Crystal; Space group; System; Theory; Remark; Result; lab value
MnGaGe; P4/nmm, #129; Re dopant on a Ga site, substitution level 1/8; r2SCAN+rVV10; doubtful: it includes the strain energy of another functional's geometry; substitution energy 0.97 eV; -
Sc6Zr2Ag; P-62m; (10-10) surface, 7.3 Å film; r2SCAN; -; surface energy 1.56 J/m2; -
MgZn2S2Se; Imm2, #44; -; r2SCAN+D3(BJ); -; formation energy -1.16 eV/atom; -
Mo3VS3Te5; P1; Ta substituting for Mo (site 1 of 3), 1 in 6; r2SCAN+SOC; doubtful: it includes the strain energy of another functional's geometry; substitution energy -0.78 eV; -
Nb5Fe4Si4; I4/m, #87; neutral antisite Fe on the Si sublattice, 26 atoms per supercell, pure elements as reference; SevenNet-0 (machine-learned potential); -; formation energy 2.17 eV; -
YAgSnTe3; P2_1/m, #11; (001) face, film thickness 9.4 Å; HSE06; -; ionization energy 5.52 eV; -
LuSb2O4Cl; P4/mmm, #123; N dopant on an O site, substitution level 1/16; r2SCAN; doubtful: the moment doesn't fit the electron count, so bands are partly filled on this k-mesh; "net spin moment of the cell 0.691 μB; largest spin moment on one atom 0.152 μB"; -
ordered In0.8Al0.1Ga0.1P0.6Sb0.4; C2, #5; -; PBEsol; -; energy of mixing from In4AlP3Sb2 and In4GaP3Sb2 in the Imm2 structure 0.356 meV/atom; -
MgHg2Zn2Te5; I-4m2; (100) surface, 6.7 Å film; PBEsol; -; electron affinity 4.01 eV; -
chalcopyrite magnesium silicon arsenide; -; Se dopant on a Si site, substitution level 1/8; MS-PBEl; -; substitution energy 2.08 eV; -
Ta2AuAl; P4/mmm, #123; (110) face, film thickness 6.0 Å; r2SCAN; -; density of states within about 0.2 eV of the Fermi level 0.727 states/eV per atom; -
HfTiNiSi2; I-4m2, #119; Zr dopant on a Hf site, substitution level 1/5; PBE0-1/3; doubtful; "computed widest gap near the Fermi level 0.835 eV; computed gap between filled and empty levels 0.835 eV"; -
CoPd; P3m1, #156; -; r2SCAN; -; largest spin moment on one atom 2.175 μB; CoPd (alloy, Fm-3m): ordered moment = 2 μB (for Co, neutron diffuse scattering)
SiSTe; P-1, #2; Pb dopant on a Si site, substitution level 1/12; OFR2; doubtful: it includes the strain energy of another functional's geometry; substitution energy 0.99 eV; -
HgAsP; R3m, #160; (11-20) face, film thickness 10.2 Å; GW (G0W0@PBE); -; computed band gap 0.51 eV; -
Ti4AuInC2; P-6m2, #187; (11-20) face, film thickness 7.7 Å; r2SCAN; -; density of states within about 0.2 eV of the Fermi level 0.671 states/eV per atom; -